DFT results

formula & space group & case & measured & functional & remark & result \\
\hline
C3H3IO2 & Cmce & 1 GPa & - & PBEsol0 & - & computed band gap 4.2 eV \\
BaCrO4 & I41/a & at 5 GPa & - & DFT-r2SCAN & - & hole mass (harmonic mean over directions) 2.127 m_e \\
Cu2CdSnS4 & C2 & - & - & TPSSh & doubtful: it includes the strain energy of another functional's geometry & energy relative to the I-42m order 5.221 meV/atom \\
V2MoNi & P4/mmm & 6 GPa & - & DFT-r2SCAN & - & lattice constant a 4.074 Å; lattice constant c 3.080 Å; density 8.333 g/cm³; mean distance to the nearest neighbour 2.554 Å; shortest distance from V to its first shell of neighbours 2.554 Å; longest distance from V to its first shell of neighbours 3.080 Å \\
Rb2Au6SnSi & R3m & - & - & WC & - & density of states within about 0.2 eV of the Fermi level 0.167 states/eV per atom \\
Ta5Bi & Cmmm & - & - & DFT-PBEsol & - & formation energy 0.1 eV/atom \\
Pb3CdS4 & Amm2 & - & - & vdW-DF3-opt1 & doubtful: it includes the strain energy of another functional's geometry & formation energy -0.6 eV/atom \\
Cd2Zn3Se5 & I-4m2 & (001) biaxial strain, ε = +3.6% & - & DFT-HSE06 & - & strain normal to the (001) plane -4.550 % \\
ZnS & P3m1 & - & ZnS (10-layer polytype, P63mc): volume 19.76 Å³/atom (diffraction) & DFT-PBEsol & - & volume 19 Å³/atom \\
Fe3Zn & Fm-3m & - & - & MACE-MPA-0 (machine-learned potential) & - & formation energy 0.1 eV/atom \\
Ag3VSe4 & Imm2 & - & - & DFT-PBEsol & - & formation energy -0.2 eV/atom \\
MgPo & F-43m & - & - & PBEsol+SOC & - & volume 37 Å³/atom \\
Ca2CoPtN & P4/mmm & - & - & PET-OMat-S (machine-learned potential) & - & elastic constant C44 32.97 GPa; Poisson's ratio (Hill average) 0.287; longitudinal speed of sound in a polycrystal 4.734 km/s; transverse speed of sound in a polycrystal 2.587 km/s; elastic Debye temperature 330.4 K \\
CdHgSe2 & R-3m & - & - & DFT-HSE06 & - & density of states within about 0.4 eV of the Fermi level 0.313 states/eV per atom \\
Zn2SnSSe2 & Imm2 & - & - & DFT-HSE06 & - & computed band gap 0.0 eV \\
CuAl2-type FeSn2 & - & [100], [001] shear strain component = +3% & - & DFT-PBEsol & - & net magnetic moment 0.5 μB/atom \\
beta-Ge3N4 & P63/m & - & - & DFT-HSE06 & doubtful & hole mass (harmonic mean over directions) 6.244 m_e \\
cubic perovskite CsPbCl3 & - & (001) biaxial strain, ε = -3% & - & GW (G0W0 from LDA) & - & computed band gap 2.6 eV \\
Pb4Ge3Sn & Cmm2 & - & - & MACE-MPA-0 (machine-learned potential) & doubtful: it relaxed to a cell whose proportions differ from the given one's by over 8%; without LO-TO splitting & highest zone-center phonon frequency 211 cm-1 \\
YPd5Se & P4/mmm & - & - & MACE-MPA-0 (machine-learned potential) & - & formation energy -0.6 eV/atom \\
Tl2Ti2O7 & C2/m & lattice parameters set to In2Ti2O7 values & - & DFT (LDA) & - & computed band gap 2.0 eV \\
Ti5Pt4Au & P4/mmm & - & - & DFT-r2SCAN & - & bulk modulus 199 GPa \\
SrPbZn2Cl8 & I-4 & on the lattice of SrCaZn2Cl8 & - & DFT-r2SCAN & - & mean distance to the nearest neighbour 2.382 Å; mean distance from the Pb site to its 8 nearest neighbours 2.980 Å \\
Cs2PbF2Br4 & I4/mmm & - & - & DFT-HSE06 & - & density 4.302 g/cm³; mean distance to the nearest neighbour 2.742 Å; lattice constant a 7.678 Å; lattice constant c 10.88 Å; mean distance from the Br site to its first shell of neighbours 2.676 Å \\